First-principles data

Crystal & Space group & Functional & Result & measured \\
\hline
MnSb2F12 & P-1 & r2SCAN+U+rVV10 & V/N 13 Å³ per atom & volume 14.37 Å³/atom (diffraction) \\
CaCrF6 & R-3 & r2SCAN+U & calculated density 2.99 g/cm³; formation energy with respect to competing phases -20 meV per atom & - \\
rubidium hexafluorobismuthate & R3̄ & PBE0 & E_f -2.3 eV/atom & - \\
Fe₂Co₆H & I4/mmm & r²SCAN & E_f 0.0 eV/atom & - \\
LaPtCu4 & F-43m & r²SCAN & V/N 15 Å³ per atom & - \\
SrCaSb & I4/mmm & r²SCAN & magnetic moment per atom 0.0 μ_B/atom & - \\
Ta₂MnFe & P4/mmm & r2SCAN with spin-orbit coupling, self-consistent & MAE per unit volume K in r2SCAN with self-consistent spin-orbit coupling 4.53 MJ/m³; E_MCA per magnetic atom (self-consistent r2SCAN+SOC) 1.606 meV & - \\
Gd₂Ir₅SnSi₂ & P4/mbm & r²SCAN & maximum local magnetic moment 7.01 Bohr magnetons; saturation magnetization 0.98 T; magnitude of the spin polarization at the Fermi level 2 %; energy change from FM to the most stable non-FM ordering 10 meV per magnetic atom & - \\